First-principles data

USn3 (space group Pm-3m), (111) surface, 10.5 Å film; HSE06 hybrid DFT (remark: not the ground state; doubtful); work function Φ 3.95 eV
Ni4CuIn (space group F-43m, No. 216), Zn atom occupying a Ni lattice site (Zn_{Ni}), 1 in 16; HSE06 hybrid DFT (remark: not the ground state; doubtful); substitution energy -0.44 eV
(100)-oriented CoPt surface (space group P4/nmm, No. 129), 10.7 Å film; DFT (PBEsol); surface energy per unit area 2.31 J/m^2
ScFe2SnO6 (space group R3), neutral Sc interstitial, 40-atom cell; r2SCAN meta-GGA; maximum host-atom displacement 2.954 Å
(100)-oriented ThCuPO surface (space group P4/nmm, No. 129), 3.9 Å film; DFT (PBEsol); DOS within ~0.2 eV of E_F 0.450 states/eV per atom
InPd2SnBi (space group C2/m); HSE06 hybrid DFT; E_form -0.47 eV atom⁻¹
Ti7Co6 (space group R-3m, No. 166), neutral Ti vacancy (V_{Ti}) (6-fold site), 52-atom cell; r²SCAN+rVV10; DOS within ~0.4 eV of E_F 1.030 states/eV per atom
Mg3Ir2RhSn3 (space group P-62m, No. 189), neutral Mg on the Sn site (Mg_{Sn}), 27-atom cell; r²SCAN+rVV10; DOS within ~0.4 eV of E_F 0.416 states/eV per atom
GaS (space group R-3m, No. 166), Na atom occupying a Ga lattice site (Na_{Ga}), 1 in 14; DFT-LDA; computed max. energy gap near E_F 0.671 eV; computed HOMO-LUMO energy gap ΔE_HL 0.671 eV [measured: GaS (3-layer polytype, R-3m): band gap = 2.55 eV (film, room-temperature photoluminescence)]
KH3O2 (space group P21/c, No. 14), neutral O vacancy (V_{O}) (6-fold site), 24-atom cell; RS-DDH; computed max. energy gap near E_F 8.638 eV; computed HOMO-LUMO energy gap ΔE_HL 8.638 eV
CdHgC4N4S4 (space group P1, No. 1); r2SCAN meta-GGA; length of lattice vector a 4.240 Å; b 8.489 Å; lattice parameter c 8.489 Å
Cs2IrPdO6 (space group P-3m1, No. 164), neutral Cs vacancy (V_{Cs}), 30-atom cell; r2SCAN meta-GGA (remark: not the ground state); total spin moment per cell 8 μ_B; largest on-site spin moment 1.135 μ_B
RuRhZnSn (space group F-43m, No. 216), Ag atom occupying a Zn lattice site (Ag_{Zn}), 1 in 8; HSE06 hybrid DFT; DOS within ~0.4 eV of E_F 0.267 states/eV per atom
Sr7In3O2 (space group P2/m, No. 10), neutral Sr vacancy (V_{Sr}) (site 4 of 4), 24-atom cell, from the pure elements; DFT (PBEsol); formation energy 1.30 eV
(110)-oriented YScInAl surface (space group F-43m, No. 216), 12.5 Å film; DFT-LDA; work function Φ 3.86 eV
AgCu9 (space group Cmmm), (100) surface, 7.3 Å film; HSE06 hybrid DFT (remark: doubtful: the k-mesh, or the interpolation on it, may be too coarse); DOS within ~0.2 eV of E_F 0.231 states/eV per atom
(10-10)-oriented Sc3ZnN surface (space group R-3c, No. 167), 7.1 Å film; BEEF-vdW (remark: doubtful: it includes the strain energy of another functional's geometry); surface energy per unit area 1.70 J/m^2
Sc2I3 (space group C2/m, No. 12), Ti atom occupying a Sc lattice site (Ti_{Sc}) (4-fold site), 25% Ti; r²SCANh; computed max. energy gap near E_F 0.894 eV; computed HOMO-LUMO energy gap ΔE_HL 0.894 eV; total spin moment per cell 1 μ_B; largest on-site spin moment 1.090 μ_B
YPt2Zn (space group P4/mmm), neutral Pt vacancy, 32-atom cell; HSE06 hybrid DFT; DOS within ~0.4 eV of E_F 0.229 states/eV per atom
Y4Pd3Cu (space group Pmm2), neutral Pd-on-Cu antisite, 32-atom cell; r2SCAN meta-GGA; DOS within ~0.4 eV of E_F 0.637 states/eV per atom
Y3Rh2 (space group R-3, No. 148); HSE03; DOS within ~0.4 eV of E_F 0.599 states/eV per atom
Cu7Al (space group Fm-3m), neutral H interstitial, 32-atom cell; MS-PBEl; DOS within ~0.4 eV of E_F 0.284 states/eV per atom
CrPt6In (space group P4/mmm, No. 123), Sn atom occupying an In lattice site (Sn_{In}), 1 in 4; r2SCAN meta-GGA; DOS within ~0.4 eV of E_F 0.884 states/eV per atom; electron spin polarization in an energy window around E_F 38.96 %; total spin moment per cell 12.28 μ_B; largest on-site spin moment 3.161 μ_B
(100)-oriented TiWO3 surface (space group C2/m, No. 12), 15.6 Å film; DFT (PBEsol); DOS within ~0.2 eV of E_F 0.432 states/eV per atom